* In2AlP2As (space group Cm): DFT-LDA calculated VBM–CBM gap 0.7 eV
* lithium manganese telluride Li4MnTe4 (space group I-42m): GGA-PBEsol ΔEf -0.5 eV per atom
* molybdenum gold selenide Mo2AuSe4 (space group Fd-3m): GGA-PBEsol (remark: not the ground state; without LO-TO splitting) highest Γ-point phonon frequency 253 1/cm
* intermetallic Fe3Pd (space group Immm): EAM (force field) volume 12 Å3/atom; vs experimental value: Fe3Pd (Pm-3m): volume 13.91 Å³/atom (diffraction)
* barium tungsten oxide BaWO4 (space group Cmcm): OFR2 ΔE (vs. I41/a phase) 63.90 meV per atom
* SnSeO5 (space group C2/c), P = 6 GPa: r2SCAN meta-GGA volume 13 Å3/atom
* calcium hafnium sulfide CaHfS3 (space group R-3): HSE06 hybrid DFT ΔEf -1.9 eV per atom
* intermetallic Hf4ZrRh (space group P4/mmm), uniaxial [001] strain of -0.5%: MS2 electronic DOS in a window of about ±0.2 eV centered on the Fermi energy 1.015 states/eV per atom
* intermetallic Cr3FeCo4 (space group P21/m): MEAM (force field) volume 11 Å3/atom
* palladium selenide Pd2Se3 (space group R-3), lattice fixed to that of Pd2Te3: r2SCAN meta-GGA electronic DOS in a window of about ±0.2 eV centered on the Fermi energy 0.506 states/eV per atom
* intermetallic LiCuAg3Zn4 (space group Imm2): optB88-vdW electronic DOS in a window of about ±0.2 eV centered on the Fermi energy 0.271 states/eV per atom
* C4H12Si (space group Pnma), at 8 GPa: PET-OMat-S+D3(BJ) (machine-learned potential) volume 6 Å3/atom
* indium gallium scandium nitride InGa2Sc3N6 (space group Amm2), biaxial ε∥ = +1%, (001) plane: GGA-PBEsol calculated VBM–CBM gap 0.3 eV
* NiAuAgIn (space group I-4m2), at 6 GPa: SCAN calculated VBM–CBM gap 0.0 eV
* scheelite-type RbReO4, biaxial ε∥ = +1%, (100) plane: r2SCAN meta-GGA c-axis length 13.11 Å, calculated density 4.905 g/cc, avg. NN distance rNN 1.929 Å, distance from rubidium to the closest atom in its first coordination shell 2.924 Å, largest Rb–ligand distance in the first coordination shell 2.998 Å; vs experimental value: unstrained RbReO4 (H0_4 type, I41/a): a = 5.81, c = 13.2 Å; unstrained RbReO4 (H0_4, I41/a): density 4.99 g/cm³
* C8H5NiS5 (space group P21): HSE06+D3(BJ) max. atomic spin moment ms 0.504 μ_B
* 1T-VS2 (space group P-3m1), at 6 GPa: vdW-DF-cx electronic DOS in a window of about ±0.2 eV centered on the Fermi energy 0.684 states/eV per atom, mean Fermi speed 3.409 10⁵ m/s
* Y2LuHf3Ir6 (space group Immm): GGA-PBEsol electronic DOS in a window of about ±0.4 eV centered on the Fermi energy 0.623 states/eV per atom
* U2Fe3Al (space group P63/mmc): GGA-PBEsol (remark: doubtful) net spin moment 0.2 μ_B/atom
* intermetallic WCuRu3 (space group Cm): vdW-DF3-opt1 calculated VBM–CBM gap 0.0 eV
* mercury fluoride HgF2 (space group P42/mnm): GGA-PBEsol (remark: doubtful) avg. NN distance rNN 2.280 Å
* SiSe2 (space group Pa-3): r2SCAN+D3(BJ) electronic DOS in a window of about ±0.4 eV centered on the Fermi energy 0.344 states/eV per atom, ΔE (vs. P21/c phase) 488.5 meV per atom
* C5H12N2S (space group P21/c), P = 0.5 GPa: HSEsol calculated lowest direct bandgap 5.115 eV, harmonic mean of the directional hole effective masses 3.095 m0
* tantalum selenide TaSe2 (space group Fmm2), biaxial ε∥ = -2%, (010) plane: DFT-LDA calculated VBM–CBM gap 0.0 eV; vs experimental value: unstrained TaSe2 (2H, P63/mmc): band gap 0 eV (a metal, no gap)